Calculated properties

MoAsF (space group P-6m2) by DFT-LDA -> magnetic moment 0.11 μB per atom
Li6V7O14 (space group P-1) by r2SCAN meta-GGA -> magnetic moment 0.04 μB per atom
CuSc2S3Se (space group P-6m2), uniaxially strained by +1.5% along [11-20] by PBE+D3(BJ) -> magnetic moment 0.05 μB per atom
VOBr, two-dimensional crystal, biaxially strained in plane by +4% by revPBE -> magnetic moment 0.67 μB per atom
CoAg2Al (space group P3m1), spins ferromagnetic by r2SCAN meta-GGA -> magnetic moment 0.37 μB per atom
TaVO4 (space group Cmc21), P = 10 GPa by LDA+U -> magnetic moment 0.33 μB per atom
IrMo3O8 (space group R-3) by HSE06 hybrid DFT -> magnetic moment 0.42 μB per atom
IrSrBa2O6 (space group Fm-3m) by PW91 -> magnetic moment 0.29 μB per atom
V2Ta2BaO11 (space group R-3m) by r2SCAN meta-GGA -> magnetic moment 0.00 μB per atom
Co2Rh3Ru (space group C2/m) by DFT (PBE) -> magnetic moment 0.48 μB per atom
HfTaFe4 (space group P63mc) by DFT (PBE) -> magnetic moment 0.96 μB per atom
IrNi2Au (space group Pmmm), at 4.5 GPa by DFT (PBE) (remark: doubtful) -> magnetic moment 0.19 μB per atom
CaCu5-type Ni5La (space group P6/mmm), (11-20)-plane biaxial strain: +3%, cell clamped out of plane by DFT (PBEsol) -> magnetic moment 0.23 μB per atom
antiperovskite Fe3RhN (space group Pm-3m), +1% biaxial strain in the (001) plane by DFT-LDA -> magnetic moment 1.64 μB per atom; vs experimental value: unstrained Fe3RhN (Pm-3m): saturation moment per atom 1.66 μB (powder, saturation magnetisation)
SrCaRu2O6 (space group Imm2), +1.5% uniaxial strain along [100] by vdW-DF-C09 -> magnetic moment 0.35 μB per atom
MoMnP2 (space group P-6m2), P = 3 GPa by rVV10 -> magnetic moment 0.00 μB per atom
Co3PtNi8 (space group C2/m) by DFT (PBEsol) -> magnetic moment 0.89 μB per atom
CoSbO4 (space group I-4m2), biaxial ε∥ = -1.6%, (100) plane by DFT (PBEsol) (remark: doubtful) -> magnetic moment 0.17 μB per atom
Fe3Co2Ni (space group P2/m), +1% biaxial strain in the (100) plane by DFT-LDA -> magnetic moment 2.06 μB per atom
RhCo2 (space group P-3m1), +2% biaxial strain in the (0001) plane, other dimensions held by DFT (PBEsol) -> magnetic moment 1.17 μB per atom
AlRu2Mn (space group I4/mmm), biaxial ε∥ = -3%, (001) plane by DFT-LDA -> magnetic moment 0.00 μB per atom
CoBa3Ge5O14 (space group P321) by PBE+U -> magnetic moment 0.13 μB per atom
CsCl-type CuTi, same cell size and shape as TiRu by r2SCAN+rVV10 -> magnetic moment 0.47 μB per atom
CoPtAl2 (space group P4/mmm) by DFT (PBEsol) -> magnetic moment 0.19 μB per atom
CoPbBO4 (space group Pnma) by PBE+U -> magnetic moment 0.00 μB per atom
MnO2 (space group Fd-3m) by HSE06 hybrid DFT -> magnetic moment 1.00 μB per atom
1T-CrSe2 by DFT (PBE) -> magnetic moment 0.74 μB per atom
MnTiO4 (space group Cmmm) by DFT-LDA (remark: not the ground state) -> magnetic moment 0.50 μB per atom
Ag4NiF7 (space group F-43m) by r2SCAN meta-GGA -> magnetic moment 0.24 μB per atom
LaCrSeO6 (space group P-31c) by r2SCAN meta-GGA -> magnetic moment 0.33 μB per atom
SnMn2V (space group Ama2) by revPBE (remark: doubtful) -> magnetic moment 0.73 μB per atom
CrSnTe3, two-dimensional crystal by PW91 -> magnetic moment 0.60 μB per atom